## Al2B2S7Sr (R32)
HSE06 results
theoretical smallest direct gap: 3.549 eV

## Ge3Si3N8 (Pm), -2.25% uniaxial strain along [010], other dimensions held
HSE06@PBE results
theoretical smallest direct gap: 5.061 eV

## ordered CdS0.1Se0.8Te0.1 (Cm)
HSE06@PBE results
theoretical smallest direct gap: 1.135 eV

## CaMoO6Sr2 (Fm-3m)
WC results
theoretical smallest direct gap: 2.152 eV
experiment: CaMoO6Sr2 (P21/c): band gap 2.7 eV (powder, diffuse reflectance)